First-principles data

Li$_2$Ga (space group P6$_3$/mmc, #194); PBE (remark: doubtful); mean atomic volume 16 A^3/atom; vs experiment: Li2Ga (Cmcm): volume 15.83 Å³/atom (diffraction)
GaSb (space group P4/nmm, #129); PET-OMAD-S (machine-learned potential) (remark: doubtful: it includes the strain energy of another functional's geometry); enthalpy of formation 0.1 eV/atom; vs experiment: GaSb (F-43m): formation enthalpy -41.8 kJ/mol, or -0.217 eV/atom (298 K)
Cu2InAlTe4 (space group I-4); PBEsol; length of lattice vector a 6.085 angstrom; cell parameter along the c axis 12.15 angstrom; mass density 5.752 g/cm^3; average distance from each atom to its closest neighbor 2.592 angstrom; minimum distance from Te to its nearest neighbors 2.547 angstrom; longest Te–X distance (X = first-shell neighbor) 2.796 angstrom
In$_2$NSe (space group R-3m, #166); PET-OMat-S (machine-learned potential); elastic tensor component C$_{44}$ 36.74 GPa; isotropic Poisson ratio (VRH) 0.310; v$_L$ (polycrystal) 4.373 km s⁻¹; transverse sound velocity v$_t$ of the polycrystalline aggregate 2.294 km s⁻¹; Debye temperature from elastic wave velocities 287.8 K
Mo$_3$IrO$_8$ (space group R-3, #148), (0001) in-plane biaxial strain of -0.8%; r2SCAN; net magnetic moment μ 0.4 Bohr magnetons per atom
TiO2-II (space group Pbcn); PBE+rVV10L; theoretical band-gap energy 2.7 eV; vs experiment: TiO2 (Pbcn): band gap 3.18 eV (powder, nanostructure, valence-loss EELS and UV-VIS diffuse reflectance)
SnSi$_4$C$_5$ (space group R3m, #160), external pressure of 6 GPa; PET-MAD-S 1.6 (machine-learned potential); softest optical mode frequency at q = 0 (negative if unstable) 100.8 cm⁻¹
TaNbO$_5$ (space group Pmc2$_1$, #26), -1.5% uniaxial strain parallel to [100]; r2SCAN; theoretical minimum direct energy gap 2.320 eV